CdSnF6 (R-3): calculated and measured properties

### Lattice constant c
| source | value | notes |
|---|---|---|
| PBE | 14.85 Å | calculated |
| PBEsol | 14.75 Å | calculated |
| experiment | 14.47 Å | diffraction |

### Volume
| source | value | notes |
|---|---|---|
| HSE06 | 16.98 Å³/atom | calculated |
| SevenNet-l3i5 (machine-learned potential) | 16.59 Å³/atom | calculated |
| PET-OMAD-S (machine-learned potential) | 15.62 Å³/atom | calculated |
| LDA | 13.43 Å³/atom | calculated |
| revPBE | 16.5 Å³/atom | calculated |
| r²SCAN | 14.99 Å³/atom | calculated |
| r²SCAN0 | 15.5 Å³/atom | calculated |
| PBEsol | 15.19 Å³/atom | calculated |
| CHGNet 0.3.0 (machine-learned potential) | 16.04 Å³/atom | calculated |
| r²SCAN+rVV10 | 14.16 Å³/atom | calculated |
| PBE | 16.68 Å³/atom | calculated |
| PET-MAD-S 1.6 (machine-learned potential) | 14.92 Å³/atom | calculated |
| MS-B86bl | 17.62 Å³/atom | calculated |
| PET-OMat-S (machine-learned potential) | 16.73 Å³/atom | calculated |
| experiment | 15.06 Å³/atom | diffraction |

### Lattice constant a
| source | value | notes |
|---|---|---|
| PBEsol | 5.358 Å | calculated |
| PBE | 5.579 Å | calculated |
| experiment | 5.37 Å | diffraction |